When tellurium (No. 221) is calculated with HSE06, the V/N is 31.5 Å³/atom. When Te (P3121) is measured, the volume is 33.99 Å³/atom (diffraction).
When Ca2AlF8 (No. 12) (+3% shear deformation between [100] and [010]) is calculated with r2SCAN, the electronic DOS in a window of about ±0.4 eV centered on the Fermi energy is 1.055 states/eV per atom, the strain energy is 0.568 meV/atom and the stress in shear is 0.478 GPa.
When A15 V3Sb is calculated with RPA@PBEsol (remark: doubtful: it includes the strain energy of another functional's geometry), the E_f is -0.32 eV atom⁻¹.
When Fe8In (I4/mmm) is calculated with PBEsol, the min. optical phonon freq. at Γ (imag. as negative) is 94.80 cm-1.
We ran MACE-MPA-0 (machine-learned potential) on Nb2RuNiSn2 (No. 122) and found that its E_f is -0.26 eV atom⁻¹.
When HfTi2S6 (No. 162) is calculated with r²SCAN+D3(BJ), the computed energy band gap is 0.50 eV.
When Ga2MoWO8F2 (No. 115) is calculated with PET-OMat-S+D3(BJ) (machine-learned potential), the min. optical phonon freq. at Γ (imag. as negative) is 46.65 cm-1.
When TiHf2Ge6 (C222) is calculated with LDA, the electronic DOS in a window of about ±0.4 eV centered on the Fermi energy is 0.435 states/eV per atom.
We ran WC on SnPtO4 (No. 10) and found that its computed energy band gap is 0.17 eV.
When ZrAuAl (No. 38) is calculated with HSE06, the computed energy band gap is 0.00 eV.
When h-BN-type zinc monoxide (No. 194) is calculated with HSE06, the computed energy band gap is 2.64 eV. Measurements on ZnO (wurtzite, P63mc) find a band gap of 3.37 eV.
We ran r2SCAN on Be2SnGeP4 (No. 82) ((001) plane strained biaxially by -1.5%) and found that its V/N is 18.3 Å³/atom.
When AgCuCdSiSe4 (No. 82) is calculated with PBEsol (remark: doubtful: the gap is so narrow that the bands may be inverted), the average electron effective mass is 0.05 m₀.
We ran PBEsol on Ir4P4TeS3 (No. 146) and found that its one-third of the trace of the high-frequency dielectric tensor is 15.64 and its isotropically averaged refractive index n(λ → ∞) is 3.955.
When Al4NP3 (No. 38) is calculated with PBEsol, the elastic Debye temperature θ_D is 565.9 K.
When WPt2Cu (No. 47) is calculated with optB88-vdW, the V/N is 14.8 Å³/atom.
When MgTaN2 (P4/mmm) is calculated with PBEsol, the V/N is 10.0 Å³/atom.
We ran PBEsol on Mg2SnSe4 (No. 121) and found that its elastic Debye temperature θ_D is 178.0 K.
When InAl4As4Sb (R3m) is calculated with PBEsol, the single-crystal elastic constant C13 is 34.70 GPa, the single-crystal elastic constant C33 is 124.5 GPa, the single-crystal elastic constant C44 is 29.63 GPa, the Poisson's ratio ν_H in the Hill approximation is 0.275, the estimated Vickers hardness (empirical correlation) is 5.105 GPa and the aggregate compressional wave velocity V_P is 5.051 km s⁻¹.
When Co3Ni (No. 221) is calculated with r2SCAN, the V/N is 10.7 Å³/atom.
We ran vdW-DF2 on Ca2In2S5 (No. 164) ((0001) plane strained biaxially by -1.6%) and found that its min. optical phonon freq. at Γ (imag. as negative) is 22.46 cm-1.
When CdAlSbTe (No. 8) is calculated with r2SCAN, the V/N is 32.0 Å³/atom.
When Ti2HfNi (No. 123) is calculated with r2SCAN, the basal-plane ρλ is 11.62 10⁻¹⁶ Ω m² and the (ρλ)_c is 13.34 10⁻¹⁶ Ω m².
We ran HSE06 on Li2GeMoN4 (No. 82) ((001) plane strained biaxially by +2%) and found that its computed energy band gap is 2.81 eV.
We ran vdW-DF3-opt2 on VMo2Mn (No. 216) and found that its min. optical phonon freq. at Γ (imag. as negative) is 206.8 cm-1.
We ran HSE06 on Cu2CaGeTe4 (No. 121) ((100) plane strained biaxially by -0.8%) and found that its computed minimum vertical band gap is 1.638 eV, its strain energy is 0.444 meV/atom and its half-trace of the in-plane stress tensor (compression negative) is -0.287 GPa.
We ran MACE-MPA-0 (machine-learned potential) on Cu2InGaTe4 (I-4) (+1.5% biaxial strain in the (110) plane) and found that its V/N is 30.4 Å³/atom.
We ran r2SCAN on FrAg3S2 (No. 164) and found that its harmonic mean of the directional hole effective masses is 0.642 m₀.
When Au3Ag2In (No. 187) is calculated with optB88-vdW, the computed energy band gap is 0.00 eV.
We ran r2SCAN on Ag4C2S5O (No. 1) and found that its E_f is -0.10 eV atom⁻¹.
When BeCdGeSO3 (P1) is calculated with r2SCAN (remark: doubtful: the cell and its end members may not have kept one structure), the energy of mixing ΔE_mix (reference states: BeCdGeO4 and BeCdGeS4, both in space group I-4) is 6.886 meV/atom.
When Nb2Mo5W (I4/mmm) is calculated with HSE06, the V/N is 16.0 Å³/atom.